Simulation summary

rutile MgF2, +2% biaxial strain in (001), no Poisson relaxation / HSE06@PBE / calculated smallest direct gap 8.884 eV [measured: unstrained MgF2 (P42/mnm): band gap 12.4 eV (reflectance)]
MoSSe (P-6m2), -1% uniaxial strain along [11-20] / r2SCAN+rVV10 / calculated smallest direct gap 1.042 eV
antifluorite Li2Te (Fm-3m), at 0.5 GPa / GW (G₀W₀@PBE) / calculated smallest direct gap 4.613 eV
zinc blende Si0.5Ge0.5 (#216) / GW (G₀W₀@PBE) / calculated smallest direct gap 2.141 eV
ordered Cd0.5Zn0.5Cl2, two-dimensional (2D) nanosheet / LDA (VWN)+SOC / calculated smallest direct gap 3.747 eV
InCuPI (#24) / HSE (remark: doubtful: the step to a band edge, which was taken from another method's bands, may not hold here) / calculated smallest direct gap 1.103 eV
Ge4ScBi3Te10 (#6), +0.75% (001) biaxial strain / LDA / calculated smallest direct gap 0.410 eV
ordered CsCdCl1.5Br1.5 (#187), +3% (10-10) biaxial strain / HSE06@PBE / calculated smallest direct gap 4.128 eV